1. Ga2CS (I-42d): HSEsol mean atomic volume 15.4 Å³/atom
2. CsNbO3 (R3m): MN15 mean atomic volume 14.8 Å³/atom [observed: CsNbO3 (P21/c): volume = 18.67 Å³/atom (diffraction)]
3. Cd$_3$SeTe$_2$ (Immm): AM05 mean atomic volume 26.0 Å³/atom
4. B-type O$_3$Sc$_2$, at 3 GPa: rigid-ion Morse (force field) mean atomic volume 11.4 Å³/atom [observed: O3Sc2 (Ia-3) at ambient pressure: volume = 11.80 Å³/atom (diffraction)]
5. NNp (P6$_3$/mmc): PET-OMat-S (machine-learned potential) mean atomic volume 14.9 Å³/atom
6. BaP$_2$Ta (R$\bar{3}$m): rev-vdW-DF2 mean atomic volume 22.6 Å³/atom
7. Cl$_5$La$_3$O$_4$Ti (Pnma), (100) plane strained biaxially by -3%: r2SCAN mean atomic volume 18.9 Å³/atom
8. Ag$_3$K$_2$LiO$_8$V$_2$ (P$\bar{4}$), (001) plane strained biaxially by +1%: PET-OMat-S+D3(BJ) (machine-learned potential) mean atomic volume 14.7 Å³/atom
9. HI (Fm$\bar{3}$m), at 1.5 GPa: rev-vdW-DF2 mean atomic volume 17.7 Å³/atom [observed: HI (C2/c) at ambient pressure: volume = 28.91 Å³/atom (diffraction)]
10. FeGaU (P$\bar{6}$2m), ε_[0001] = +0.8%, uniaxial: PBEsol mean atomic volume 15.6 Å³/atom
11. stishovite (O$_2$Si): HSE06 mean atomic volume 7.8 Å³/atom [observed: volume = 7.75 Å³/atom (diffraction)]
12. ScAg5As (P4/mmm), +1% biaxial strain in the (001) plane: HSE06 mean atomic volume 19.8 Å³/atom
13. AlO$_3$Sc (P2$_1$/m): PBEsol mean atomic volume 11.8 Å³/atom [observed: AlO3Sc (Pnma): volume = 9.30 Å³/atom (283 K, diffraction)]
14. alpha-tetrathiafulvalene (C6H4S4) (P21/c): rVV10 mean atomic volume 13.6 Å³/atom [observed: volume = 13.85 Å³/atom (98 K, diffraction)]
15. Ir$_3$Ta (I4/mmm): HSEsol mean atomic volume 14.4 Å³/atom [observed: Ir3Ta (Pm-3m): volume = 14.70 Å³/atom (diffraction)]
16. alpha-CTa$_2$ (P$\bar{3}$m1), (10$\bar{1}$0) plane strained biaxially by -3%: r2SCAN mean atomic volume 13.3 Å³/atom [observed: unstrained CTa2 (P-3m1): volume = 13.77 Å³/atom (293 K, diffraction)]
17. TiCr2 (Fd-3m), +1.2% uniaxial strain along [111]: r2SCAN mean atomic volume 13.2 Å³/atom [observed: unstrained TiCr2 (P63/mmc): volume = 14.05 Å³/atom (diffraction)]
18. AcCsSe$_2$ (P6$_3$/mmc): HSEsol mean atomic volume 37.4 Å³/atom
19. CdPb$_2$SnTe$_4$ (R3m): HSE06 mean atomic volume 32.2 Å³/atom
20. In$_2$Pt$_2$Zn (P$\bar{3}$m1), at 8 GPa: HSEsol mean atomic volume 17.2 Å³/atom
21. Pb$_7$Se$_8$Sn (Fm$\bar{3}$m), (001) plane strained biaxially by +1%: HSE06 mean atomic volume 29.6 Å³/atom
22. O$_4$PtSe (Cmcm), at 7.5 GPa: LDA mean atomic volume 10.6 Å³/atom
23. La$_6$LuSe$_8$ (Fm$\bar{3}$m): PET-OMat-S (machine-learned potential) mean atomic volume 29.7 Å³/atom
24. LiLu$_2$NbO$_6$ (P2$_1$/c), (010) plane strained biaxially by +0.8%: r2SCAN mean atomic volume 11.7 Å³/atom
25. C5FeO5 (C2/c), at 3 GPa: HSE06+D3 mean atomic volume 13.3 Å³/atom [observed: C5FeO5 (C2/c) at ambient pressure: volume = 16.01 Å³/atom (diffraction)]
26. CoIrNiSi6 (P3m1): MACE-MPA-0 (machine-learned potential) mean atomic volume 14.0 Å³/atom
27. CoFe$_6$Ni (Cmmm): HSE06 mean atomic volume 12.0 Å³/atom
28. BaLaNiO$_6$Sb (Cm), at 2 GPa: PBEsol mean atomic volume 12.7 Å³/atom
29. PbSSnTe (P2$_1$/m): PBEsol mean atomic volume 28.1 Å³/atom
30. Ga$_4$HfTi$_2$ (Immm): PBEsol mean atomic volume 16.1 Å³/atom
31. Nb$_5$Sb (Cmmm): r2SCAN+SOC mean atomic volume 18.5 Å³/atom
32. Ge$_4$HfNb$_4$Ti$_2$Zr (Amm2), ε_[100] = +1%, uniaxial: r2SCAN mean atomic volume 17.8 Å³/atom